Simulation summary

At the r²SCAN+U level, Mn5MgO8 [I-4m2] shows a cell volume per atom of 11.1 Å3/atom.
At the r²SCAN+rVV10 level, AgS2O6F2 [P2_1/c] shows a cell volume per atom of 14.3 Å3/atom.
According to r²SCAN, Sn4Rh2Pr [Pnma] has a cell volume per atom of 21.6 Å3/atom.
At the r²SCAN level, Sn2CuBa [Cmcm] shows a cell volume per atom of 27.4 Å3/atom.
At the r²SCAN+rVV10 level, CuErBaS3 [Cmcm] shows a cell volume per atom of 22.4 Å3/atom.
At the HSE level, Bi16GeO19(SO3)7 [P1] shows a cell volume per atom of 14.7 Å3/atom.
At the r²SCAN level, TlPd5Si [P4/mmm] shows a cell volume per atom of 16.0 Å3/atom.
According to r²SCAN, tetragonal rutile SnO2 has a cell volume per atom of 12.1 Å3/atom. Experimentally, it has a volume of 11.92 Å³/atom (diffraction).